Calculated properties

With DFT-PBEsol, we obtain for Sc3HfCo4 (Pmmm) (-1.5% biaxial strain in the (001) plane) a net moment of 0.1 μB per atom.
Calculations on PbCdAu2S3Te (No. 8) with DFT-HSE06 (remark: doubtful: the cell's symmetry or starting geometry may have kept it from a lower structure) yield an energy of formation of -0.1 eV per atom.
With rVV10, we obtain for C17H15NO4 (No. 1) (+1% (001) biaxial strain) a strain normal to the (001) plane of -1.385 %.
Calculations on B2NP (No. 156) with DFT (LDA) (remark: doubtful: it includes the strain energy of another functional's geometry) yield an energy of formation of -0.1 eV per atom.
Calculations on scandium disilicide (ScSi2) (No. 225) with r²SCAN-L yield a volume of 20 Å³ per atom. In the lab, ScSi2 (P6/mmm) shows a volume of 15.02 Å³/atom (diffraction).
Calculations on Zn4HgTe5 (No. 160) (uniaxial strain ε = +1% along [0001]) with WC yield a hole mass (harmonic mean over directions) of 0.164 m_e.
Calculations on aluminium phosphate (AlPO4) (No. 181) (-2% (0001) biaxial strain) with DFT-r2SCAN yield an energy relative to the unstrained cell of 4.653 meV/atom and a mean in-plane stress, positive in tension of -2.459 GPa.
Calculations on ZrSrTeO6 (No. 149) (external pressure of 3 GPa) with HLE17 yield a calculated band gap of 3.5 eV.
With DFT-PBEsol, we obtain for vanadium monoselenide (VSe) (No. 63) (uniaxial strain ε = +3% along [010]) a largest spin moment on one atom of 2.026 μB, an energy relative to the unstrained cell of 2.258 meV/atom and a uniaxial stress, positive in tension of 1.481 GPa.
With DFT-PBEsol, we obtain for Ga3Co2Zr3 (No. 189) (strained +4.5% in shear between [1-100] and [0001]) a density of states within about 0.2 eV of the Fermi level of 0.574 states/eV per atom, an energy relative to the unstrained cell of 9.375 meV/atom and a shear stress of 4.050 GPa.
Calculations on Fe4Al3Ge (P4/mmm) with AM05 (remark: doubtful: it includes the strain energy of another functional's geometry) yield an energy of formation of -0.3 eV per atom.
With HSE06+D3, we obtain for AuS2Cl (No. 20) (uniaxial strain ε = +0.5% along [100]) a calculated smallest direct gap of 1.903 eV, a median energy of the optical transitions of 3.231 eV, an energy relative to the unstrained cell of 0.197 meV/atom and a uniaxial stress, positive in tension of 0.527 GPa.